SbGaO2S (space group P4mm); PBEsol+D3(BJ); calculated bandgap energy 0.5 eV
(10-10)-oriented ScCoGe surface (space group P-62m), 22.0 Å thin film; DFT-HSE06; calculated bandgap energy 0.0 eV
(11-20)-oriented CaAu2Al surface (space group R-3m), 8.9 Å thin film; DFT-HSE06; calculated bandgap energy 0.0 eV
(110)-oriented VNi surface (space group P4/mmm), 8.8 Å thin film; DFT-PBEsol; calculated bandgap energy 0.0 eV
Zr4IrRhCo2 (space group Amm2); DFT-HSE06; calculated bandgap energy 0.0 eV
(010)-oriented SrAu3Sn3 surface (space group Pmmn), 11.2 Å thin film; DFT-HSE06; calculated bandgap energy 0.0 eV
NaO (space group C2/m); DFT-HSE06; calculated bandgap energy 4.0 eV
(010)-oriented ScSbTe3 surface (space group Pnma), 6.3 Å thin film; DFT-HSE06; calculated bandgap energy 0.9 eV
(11-20)-oriented Ir2Rh7 surface (space group P-31m), 9.3 Å thin film; DFT-HSE06; calculated bandgap energy 0.0 eV
LaYAgCu (space group F-43m), (110) surface, 7.6 Å film; MS-PBEl; calculated bandgap energy 0.0 eV
ScW5 (space group C2/m); DFT-r2SCAN; calculated bandgap energy 0.0 eV
(110)-oriented Hf3Nb2C3N2 surface (space group I4/mmm), 9.0 Å thin film; DFT-HSE06; calculated bandgap energy 0.0 eV
(11-20)-oriented La2PTe surface (space group R3m), 4.2 Å thin film; DFT-HSE06; calculated bandgap energy 0.0 eV
BaMgAu2Zn (space group I-4m2); HISS; calculated bandgap energy 0.0 eV
Mg3PdAl3Sn2 (space group P-62m); DFT-HSE06; calculated bandgap energy 0.0 eV
SrAg2Te2 (space group C2/c), (110) surface, 9.7 Å film; HISS; calculated bandgap energy 2.1 eV
ordered In0.2Al0.8As0.6Sb0.4 (space group Cm); SCAN; calculated bandgap energy 1.3 eV
Nb6CuPb (space group Pm-3); DFT-HSE06; calculated bandgap energy 0.0 eV
(101)-oriented YMn2Ga4 surface (space group I4/mmm), 4.0 Å thin film; HSEsol; calculated bandgap energy 0.0 eV
GaBiS2 (space group P-1); OFR2; calculated bandgap energy 0.0 eV
(010)-oriented IrPTe surface (space group Pca2_1), 6.1 Å thin film; GW (G₀W₀@r²SCAN); calculated bandgap energy 1.6 eV
BaSrCuGe (space group R3m); DFT-HSE06; calculated bandgap energy 0.0 eV
(100)-oriented ordered CsCl0.75Br0.25 surface (space group I4/mmm), 10.5 Å thin film; DFT-HSE06; calculated bandgap energy 5.4 eV
(11-20)-oriented Rb2LiRhH6 surface (space group P-3m1), 5.9 Å thin film; DFT (LDA); calculated bandgap energy 2.6 eV
(010)-oriented Tl2ZrSe3 surface (space group P2_1/m), 8.0 Å thin film; DFT-HSE06; calculated bandgap energy 2.6 eV
alpha-UO3 (space group P-3m1); HISS+SOC; calculated bandgap energy 3.3 eV; vs expt.: UO3 (P-3m1): band gap 2.26 eV (film, UV-vis spectroscopy)
RuPd3Si2Ge2 (space group Pm); revTPSS; calculated bandgap energy 0.0 eV
ordered Cs0.2Rb0.8I (space group Immm); HISS+SOC; calculated bandgap energy 4.8 eV
Ni2BiSbO8 (space group Imm2); DFT-PBEsol; calculated bandgap energy 0.0 eV
(110)-oriented rutile MgF2 surface (space group P4_2/mnm), 16.4 Å thin film; HISS; calculated bandgap energy 9.4 eV; vs expt.: bulk MgF2 (P42/mnm): band gap 12.0 eV
InAlAsSb (space group P3m1), (11-20) surface, 6.5 Å film; DFT-HSE06; calculated bandgap energy 1.2 eV
YBiV2O8 (space group I-4m2); r²SCAN+rVV10; calculated bandgap energy 3.0 eV; vs expt.: Bi0.5Y0.5VO4 (alloy, I41/amd): band gap 2.7 eV (diffuse reflectance onset)